Calculated properties

Q: What does HSE06@PBE give for ordered W₀.₅Mo₀.₅S₂ in Pmma, orthorhombic?
A: The calculated widest band gap in the vicinity of the Fermi level is 1.361 eV and the calculated energy separation between the highest filled and lowest empty states is 1.361 eV.
As measured, W0.5Mo0.5S2 (alloy, P63/mmc) has a band gap of 1.4 eV (photoluminescence at ambient conditions).

Task: estimate the LDA result for TiSiO4 in F-43m.
Answer: calculated widest band gap in the vicinity of the Fermi level 4.089 eV and calculated energy separation between the highest filled and lowest empty states 4.089 eV

Q: What does HSE06@PBE give for ZnSnO3 in C2/m?
A: The calculated widest band gap in the vicinity of the Fermi level is 2.579 eV and the calculated energy separation between the highest filled and lowest empty states is 2.579 eV.
Experimentally, ZnSnO3 (phase not stated) has a band gap of 3.5 eV (1e+20 carriers per cm³).

Task: estimate the LDA result for GeSi5C6 in P3m1.
Answer: calculated widest band gap in the vicinity of the Fermi level 1.826 eV and calculated energy separation between the highest filled and lowest empty states 1.826 eV

Q: What does HSE06 give for P incorporated on the O sublattice (P(O)) (next to 1 Ge, 1 Si and 1 Sn) in ordered Sn₀.₅Si₀.₂₅Ge₀.₂₅O₂ in Immm, orthorhombic (1 out of 16)?
A: The calculated widest band gap in the vicinity of the Fermi level is 1.484 eV, the calculated energy separation between the highest filled and lowest empty states is 1.484 eV, the net spin magnetization integrated over the cell is 1 μB and the largest local spin magnetic moment μ_spin is 0.427 μB.

Q: What does HSE06 give for AlBN₂ in Cm, monoclinic?
A: The calculated widest band gap in the vicinity of the Fermi level is 4.230 eV and the calculated energy separation between the highest filled and lowest empty states is 4.230 eV.

Q: What does PBE+D3(BJ) give for GaAlN2 in P3m1?
A: The calculated widest band gap in the vicinity of the Fermi level is 2.633 eV and the calculated energy separation between the highest filled and lowest empty states is 2.633 eV.

Task: estimate the PBE+D3(BJ) result for Zn incorporated on the Ga sublattice (Zn(Ga)) in In₂GaP₂As in P3m1, trigonal (1 out of 4).
Answer: calculated widest band gap in the vicinity of the Fermi level 0.419 eV and calculated energy separation between the highest filled and lowest empty states 0.000 eV

Task: estimate the r2SCAN+rVV10 result for a neutral Ba vacancy in Ba2ZrTiO6 in Fm-3m (40-atom cell) (remark: doubtful: the moment doesn't fit the electron count, so bands are partly filled on this k-mesh).
Answer: calculated widest band gap in the vicinity of the Fermi level 2.942 eV and calculated energy separation between the highest filled and lowest empty states 0.000 eV
As measured, undoped Ba2ZrTiO6 (alloy, Pm-3m) has a band gap of 3.3 eV (diffuse reflectance).

Task: estimate the PBEsol result for ZnSiN₂ in P3m1, trigonal (ε_biaxial = +3.6%, strain plane (0001) in the ordered-cell basis).
Answer: calculated widest band gap in the vicinity of the Fermi level 0.373 eV and calculated energy separation between the highest filled and lowest empty states 0.373 eV

Q: What does HSE06@PBE give for a neutral S-on-Se antisite defect (S(Se)) in ordered CdSe₀.₇₅S₀.₂₅ in P4̄3m, cubic (32-atom host supercell)?
A: The calculated widest band gap in the vicinity of the Fermi level is 1.509 eV and the calculated energy separation between the highest filled and lowest empty states is 1.509 eV.

Q: What does HSE06 give for a neutral O-site vacancy (V(O)) (site 1 of 2) in SiO₂ in P2₁3, cubic (24-atom host supercell)?
A: The calculated widest band gap in the vicinity of the Fermi level is 7.130 eV and the calculated energy separation between the highest filled and lowest empty states is 7.130 eV.
In experiments on undoped SiO2 (phase not stated), the band gap is 9.0 eV (300 K).

Task: estimate the r2SCAN result for WK₂O₄ in P1̄, triclinic.
Answer: calculated widest band gap in the vicinity of the Fermi level 5.211 eV and calculated energy separation between the highest filled and lowest empty states 5.211 eV

Q: What does r2SCAN+rVV10 give for GaLaTe₃ in P3m1, trigonal?
A: The calculated widest band gap in the vicinity of the Fermi level is 0.465 eV and the calculated energy separation between the highest filled and lowest empty states is 0.465 eV.

Task: estimate the HSE06@PBE result for a neutral Ge-on-Si antisite defect (Ge(Si)) in ordered Si₀.₅Ge₀.₅ in Imm2, orthorhombic (biaxially strained by -1.2% in the (110) plane, cell of 32 atoms).
Answer: calculated widest band gap in the vicinity of the Fermi level 0.965 eV and calculated energy separation between the highest filled and lowest empty states 0.965 eV
Experiment gives Si0.5Ge0.5 (alloy, amorphous) an optical gap of 1.43 eV (film, hydrogenated a-Si,Ge:H, about 50 at.% Ge, magnetron sputtered, Tauc plot).

Task: estimate the HSE06 result for Ti incorporated on the Ga sublattice (Ti(Ga)) in GaScCu₂O₄ in P3̄m1, trigonal (1 out of 4) (remark: doubtful: the step to a band edge, which was taken from another method's bands, may not hold here).
Answer: calculated widest band gap in the vicinity of the Fermi level 1.323 eV and calculated energy separation between the highest filled and lowest empty states 1.323 eV